First-principles data

crystal & symmetry & system & measured & theory & result \\
\hline
rock-salt LaSe & Fm-3m & - & volume 27.60 Å³/atom (diffraction) & r²SCAN & atomic volume 28 A^3/atom \\
HfN on 2.6 nm HfO2 and 0.4 nm SiO2, oxygen plane with 3 N & - & - & - & PBE & threshold voltage (Vt) -0.408 V; log₁₀ of the gate current density J$_{g}$ -2.40 A/cm²; effective metal work function 3.79 eV; work of separation 7.95 J m-2 \\
Pt$_{2}$Th & I4/mmm & - & band gap 0 eV (metallic, no gap) & r2SCAN+rVV10 & theoretical VBM–CBM gap 0.0 eV \\
InAsO$_{4}$·H$_{2}$O & P-1 & - & InAsO4(H2O) (triclinic): density 4.598 g/cm³ (calculated from X-ray cell) & r²SCAN & mass per unit volume 4.56 g/cm³; energy relative to competing phases -13 meV/atom; E$_{coh}$ per atom 4.11 eV per atom \\
ZnAcSi & I4$_{1}$md & (103) surface & - & r²SCAN & specific surface energy 1.0 J m-2 \\
InMgLu & P-62m & - & - & GGA-PBE & mass per unit volume 7.07 g/cm³; energy relative to competing phases -65 meV/atom; E$_{coh}$ per atom 2.98 eV per atom; density of states at the Fermi level 0.16 per eV per atom \\
Rh$_{2}$ZnSe$_{4}$ & Fd-3m & - & - & GGA-PBEsol & theoretical VBM–CBM gap 0.3 eV \\
β-NbON & - & - & - & r2SCAN+rVV10 & mass per unit volume 6.39 g/cm³; energy relative to competing phases -77 meV/atom; E$_{coh}$ per atom 6.86 eV per atom \\
MgBiLiCl$_{6}$ & R3 & - & - & r2SCAN+rVV10 & E$_{form}$ -1.7 eV per atom \\
face-centered cubic Pb & - & (331) surface & Pb (Fm-3m): mean surface energy 0.56 J/m² (generally measured just below the melting point) & GGA-PBE & specific surface energy 0.3 J m-2 \\
Zr$_{5}$Ca$_{2}$N$_{8}$ & C2/m & - & - & r²SCAN & net magnetic moment μ 0.0 μ_B/atom \\
half-Heusler NiTiGe & - & - & - & r²SCAN & atomic volume 15 A^3/atom \\